Computed values

| formula | space group | case | method | remark | result | expt. |
|---|---|---|---|---|---|---|
| Ga<sub>2</sub>Cu<sub>2</sub>ScY | P-3m1, No. 164 | 9 GPa | HSE | without LO-TO splitting | highest optical phonon frequency at Γ 266 cm⁻¹ | - |
| strontium metaplumbate (SrPbO<sub>3</sub>) | I4/mcm, No. 140 | - | TASK | - | theoretical bandgap 0.58 eV | SrPbO3 (Pnma): band gap 1.76 eV (optical) |
| SnTaTi<sub>2</sub> | Ama2, No. 40 | - | r²SCAN | - | E<sub>form</sub> -0.23 eV atom⁻¹ | - |
| GaIn<sub>2</sub>PSb<sub>2</sub> | I-4m2, No. 119 | - | PET-OMAD-S (machine-learned potential) | - | C<sub>44</sub> 32.51 GPa; polycrystalline Poisson's ratio ν (Hill average) 0.289; Vickers hardness (empirical model) 3.720 GPa; longitudinal acoustic velocity (polycrystalline average) 3.914 km s⁻¹; v<sub>t</sub> (polycrystal) 2.133 km s⁻¹; Debye temperature from elastic wave velocities 229.7 K | - |
| Ca2Co2Ge2C | C2/m | - | r²SCAN | without LO-TO splitting | highest optical phonon frequency at Γ 901 cm⁻¹ | - |
| FeTi<sub>2</sub>Hf | Immm, No. 71 | - | r²SCAN | - | E<sub>form</sub> -0.07 eV atom⁻¹ | - |
| AlGa2PAs2 | I-4m2 | - | HSE | - | theoretical bandgap 2.13 eV | - |
| wurtzite indium mononitride | - | uniaxial [1-100] strain of +1.5% | GGA-PBEsol | - | atomic volume 15.5 Å³ per atom | unstrained InN (P63mc): volume 15.39 Å³/atom (diffraction) |